Computed values

Within MACE-MPA-0 (machine-learned potential), NiAg2Cu2Al5 in Cm, #8 is found to have a lowest zone-center optical phonon frequency (negative if imaginary) of 67.54 cm^-1. Within PBEsol, Bi2V2O7Cl in P1, #1 (close dopant pair) is found to have a calculated maximum bandgap in the neighbourhood of the Fermi energy of 1.855 eV and a calculated energy gap between occupied and unoccupied states of 0.113 eV. An ultrathin sheet of arsenic triiodide (AsI3) in P-31m, #162 (thickness of 3 layers) was studied in HSE06+D3(BJ), where its calculated lowest direct bandgap equals 2.719 eV. Mg2H4MoWO10 in P1, #1 was studied in MACE-MPA-0 (machine-learned potential), where its atomic volume equals 12.5 Å3/atom. Within r2SCAN, V_Se^× in PbSnSSe in R3m, #160 (28-atom cell, μi = μi(pure element)) (remark: doubtful: it includes the strain energy of another functional's geometry) is found to have an E_form of 2.36 eV. The (11-20) surface plane of PbSnSeTe in R3m, #160 (d_slab = 6.7 Å) was studied in PET-MAD-S 1.6 (machine-learned potential), where its surface energy γ equals 0.44 J m-2. B1 magnesium oxide was studied in r2SCAN, where its atomic volume equals 9.3 Å3/atom. As measured, MgO (Fm-3m) has a volume of 9.34 Å³/atom (300 K, diffraction). tungsten disulfide (WS2) in P63/mmc, #194 was studied in PBE+D3(BJ), where its unit-cell parameter a equals 3.153 angstrom and its cell parameter along the c axis equals 12.13 angstrom. When WS2 (P63/mmc) is measured, a = 3.158, c = 12.34 Å (single crystal, X-ray diffraction). The (11-20) surface of Al2PSb in R3m (16.6 Å film) was studied in PBE0@PBE, where its calculated lowest direct bandgap equals 2.182 eV. Within r2SCAN, WMoGe2Si2 in Cm is found to have a DOS near EF (about ±0.2 eV) of 0.107 states/eV per atom. Bi_Sb (next to 8 Cu and 4 Ni) in Ni3Cu3Sb2 in P-4m2, #115 (1/8 substitution) was studied in PET-MAD-S 1.6 (machine-learned potential), where its substitution energy equals 0.97 eV. Within PBEsol, Li2TaNbO6 in Amm2, #38 is found to have a lowest zone-center optical phonon frequency (negative if imaginary) of 60.71 cm^-1, a one-third of the trace of the high-frequency dielectric tensor of 3.359 and a mean long-wavelength refractive index of 1.833. The (11-20) surface plane of TaNbC2 in P-6m2, #187 (d_slab = 6.2 Å) was studied in PW91, where its vacuum work function equals 4.17 eV. Ti_Hf in HfNbN2 in P3m1, #156 (1/9 substitution) was studied in PET-OMat-S (machine-learned potential), where its substitution energy equals 0.03 eV. A neutral Sb vacancy (site 3 of 6) in In5AlSb6 in Pm (24-atom cell) was studied in LDA, where its mean outward NN displacement Δr around the defect equals -0.290 angstrom and its maximum displacement of a host atom from its unrelaxed position equals 0.976 angstrom. Within r2SCAN+D3(BJ), the (110) surface plane of LuAuSn in F-43m, #216 (d_slab = 9.3 Å) (remark: doubtful: it includes the strain energy of another functional's geometry) is found to have a surface energy γ of 1.59 J m-2. Within rSCAN, SrPbZrTiO6 in Pmm2 (remark: doubtful) is found to have an electron effective mass of 0.82 mₑ. The (110) surface plane of YAlSi in Cmcm, #63 (d_slab = 11.1 Å) was studied in PBEsol, where its DOS near EF (about ±0.2 eV) equals 0.457 states/eV per atom. An ultrathin sheet of Ga2TeSe in P3m1, #156 (thickness of 4 layers) was studied in PET-OMat-S+D3(BJ) (machine-learned potential), where its cleavage energy equals 0.32 J m-2. Cl substituting for Se in HfSSe in P-6m2 (1 in 8) was studied in PBE+D3(BJ), where its substitution energy equals -1.06 eV. Within PBE, the (110) surface of B2 IrAl in Pm-3m (10.5 Å film) is found to have a vacuum work function of 5.13 eV. C_N (site 2 of 2) in TaNbN in P31m, #157 (1/9 substitution) was studied in SevenNet-l3i5 (machine-learned potential), where its substitution energy equals 1.59 eV. The (110) surface plane of PtCdPb in F-43m, #216 (d_slab = 9.2 Å) was studied in PBEsol, where its vacuum work function equals 4.27 eV. A (111) thin film of copper (Cu) (roughly 10 Å in thickness, outermost Cu sites occupied by Ni) was studied in PBE, where its vacuum work function equals 5.15 eV.